Calculated properties

DFT (r2SCAN) predicts that AlZn4O5 [I-4, #82] has a bulk modulus of 145 GPa.
Boltzmann equation in PET-MAD, on a structure that the potential relaxed and DFT didn't predicts that zinc-blende Ge0.5Si0.5 (temperature: 300) has a mean lattice thermal conductivity with one isotope of each element at 300 K by the Boltzmann equation in a learned potential of 189.89 W/(m K), a share of the lattice thermal conductivity that is tunnelling between modes at 300 K by the Boltzmann equation in a learned potential of 0.27 %, a share of the heat-carrying phonons' scattering that is by four-phonon collisions at 300 K by the Boltzmann equation in a learned potential of 16.4 % and a free path beyond which half of the heat is carried at 300 K by the Boltzmann equation in a learned potential of 1157.6 nm.
DFT (r2SCAN) gives NiMgLi3O2F3 [P4/nmm, #129] a volume of 8.6 Å³ per atom.
r2SCAN+D4 predicts that VO2 [P4/nmm] has a volume of 10.2 Å³ per atom. When VO2 (P21/c) is measured, the volume is 9.84 Å³/atom (diffraction).
DFT (r2SCAN) predicts that Ti4BN2 [Cmcm, #63] has a formation energy of -1.44 eV per atom.
DFT (r2SCAN) gives the (201) face of CuCsGeSe3 [P42_12, #90] a surface energy of 0.20 J/m².
r2SCAN+U gives the (11-21) face of AlMnLiF6 [P321, #150] a surface energy of 0.74 J/m².
r2SCAN+U predicts that Ba2VWO6 [Fm-3m] (remark: without LO-TO splitting) has a highest zone-center phonon frequency of 731 cm⁻¹.
DFT (r2SCAN) gives the (2-1-12) surface of Y3Th6N8 [P-31m] a surface energy of 1.08 J/m².
DFT (r2SCAN) predicts that Ga2Zn2LuDy [P3m1, #156] has a resistivity at 300 K of a square wire 8 nm wide in r2SCAN of 41.4 μΩ cm.
DFT (r2SCAN) gives LiAg3Si2P4 [C2] a formation energy of -0.24 eV per atom.
r2SCAN's bands fitted to HSE06's (with spin-orbit coupling) gives Ag5YBa2S6 [C2/m, #12] a band gap of the bands used, in HSE06 with spin-orbit coupling of 2.24 eV.
G0W0 with spin-orbit coupling predicts that Au2ZnO4 [I4_1/amd, #141] has a calculated band gap of 2.64 eV.
r2SCAN+U gives SrLaMnNbO6 [Pc] a shear modulus of 65 GPa and a Young's modulus of 169 GPa.
hybrid DFT (HSE06) predicts that V3O7F [Pmmn, #59] has a formation energy of -2.33 eV per atom.
DFT (r2SCAN) predicts that GaCu32Li16Ge3Si12 [Fmmm, #69] has a width of the clear window above the lowest plasmon of 0.00 eV, a width of the hyperbolic range of photon energy of 0.00 eV, a chroma C* of 49, a lightness L* of 60, a redness a* of 47 and a yellowness b* of -13.